TaNb2C3 (C2/m), C2/m order with 50% unlike pairs by r²SCAN -> energy of formation -0.60 eV per atom
Ba<sub>3</sub>O<sub>9</sub>TiZr<sub>2</sub> (P-3m1, #164) by rSCAN -> volume 14.1 Å³ per atom
Cl<sub>4</sub>Cr<sub>4</sub>OTe<sub>3</sub> (Pmm2, #25) by rev-vdW-DF2 -> energy of formation -0.69 eV per atom
Ag<sub>3</sub>Al<sub>4</sub>Au<sub>3</sub>La<sub>2</sub> (Amm2, #38) by GGA-PBE -> density of states within about 0.4 eV of the Fermi level 0.439 states/eV per atom
AlBa<sub>2</sub>O<sub>6</sub>Ta (P4/mmm, #123) by MACE-MPA-0 (machine-learned potential) -> bulk modulus 148 GPa
BaGa<sub>4</sub>Mg (Pmmm, #47) by MACE-MPA-0 (machine-learned potential) -> energy of formation -0.24 eV per atom
Al<sub>2</sub>AsP (Pmn2<sub>1</sub>, #31) by LDA -> density 3.118 g/cm³, mean distance to the nearest neighbour 2.377 Å, lattice constant a 3.922 Å, lattice constant b 7.846 Å, lattice constant c 5.533 Å, mean distance from the Al site to its 4 nearest neighbours 2.401 Å
Sb<sub>2</sub>Se<sub>2</sub>Te (R-3m, #166) by PBE+D3(BJ) -> volume 27.9 Å³ per atom [observed: Sb2Se2Te (R3m): volume 28.79 Å³/atom (diffraction)]
ZnTe (P63mc), started as P63mc (form 1) by HSEsol -> computed band gap 2.14 eV [observed: ZnTe (zincblende, F-43m): band gap 2.3 eV]
Mn<sub>3</sub>Na<sub>2</sub>O<sub>8</sub>Ta (P6<sub>3</sub>mc, #186) by PBE+U -> lattice constant a 6.167 Å, lattice constant c 10.15 Å
MoNbSi<sub>8</sub>W<sub>2</sub> (Cmmm, #65), (100) plane strained biaxially by +3% by GGA-PBE -> computed band gap 0.00 eV
Bi<sub>2</sub>SeTe (P3m1, #156) by GFN1-xTB (tight binding) -> volume 28.7 Å³ per atom